Calculated properties

Q: What does r²SCAN give for ZrFeNiPd3 [#160]?
A: The atomic volume is 15.4 Å3/atom.

Q: What does GGA-PBEsol give for ThCr2Si2-type LaCo2P2 [I4/mmm]?
A: The atomic volume is 15.4 Å3/atom.

Q: What does GGA-PBEsol give for BaPd2Sn2 [#129]?
A: The atomic volume is 23.7 Å3/atom.

Task: estimate the GGA-PBEsol result for BaMg2Bi2 [#69].
Answer: atomic volume 31.4 Å3/atom
When BaMg2Bi2 (P-3m1) is measured, the volume is 33.63 Å³/atom (diffraction).